First-principles data

Crystal & Symmetry & System & Theory & Atomic volume [A^3/atom] & experiment \\
\hline
D019 trititanium aluminide & - & +1% strain applied along the [0001] axis & EAM (force field) & 17 & unstrained Ti3Al (P63/mmc): volume = 16.72 Å³/atom (300 K, diffraction) \\
tetragonal CrTaC2 & P4/mmm & - & DFT-r2SCAN & 10 & - \\
tetragonal Ni3PtCo3Mn & P-4m2 & - & DFT-PBEsol & 11 & - \\
monoclinic Al2GaIn3N6 & Cm & +1.2% biaxial strain parallel to (001) & DFT-PBEsol & 13 & - \\
monoclinic NbTa2TiC4 & P2/m & +1.5% biaxial strain parallel to (001) & DFT-r2SCAN & 11 & - \\
rhombohedral CdK4As2 & R-3m & - & DFT (LDA) & 35 & volume = 38.42 Å³/atom (diffraction) \\
monoclinic Ga3AlAs2Bi2 & Cm & - & SevenNet-0 (machine-learned potential) & 28 & - \\
hexagonal WSbBr & P-6m2 & - & rev-vdW-DF2 & 22 & - \\
monoclinic Ni7PtSi8 & Cm & -1.5% strain applied along the [010] axis & DFT-PBE & 13 & - \\
MgCu2O3 & Pmmn & +1.5% biaxial strain in the (001) plane & CHGNet 0.3.0 (machine-learned potential) & 11 & unstrained MgCu2O3 (Pmmn): volume = 9.94 Å³/atom (diffraction) \\
Mg2CdZnTe4 & P3m1 & - & DFT-PBEsol & 32 & - \\
trigonal VNa2F6 & P-3m1 & - & DFT-PBE & 13 & - \\